According to MACE-MPA-0 (machine-learned potential), tetragonal CN5Nb5Zr (P4mm) (+1.6% uniaxial strain along [001]) has a volume of 11.5 Å³/atom. At the PBE level, B4 MgO shows a volume of 12.1 Å³/atom. In experiments on MgO (Fm-3m), the volume is 9.44 Å³/atom (diffraction). At the LDA level, tetragonal CGe2O2 (I-4m2) (-2% biaxial strain in the (001) plane) shows a volume of 11.2 Å³/atom. At the SCAN level, orthorhombic HgSeSnTe (Pmm2) (-1% uniaxial strain along [001]) shows a volume of 28.3 Å³/atom.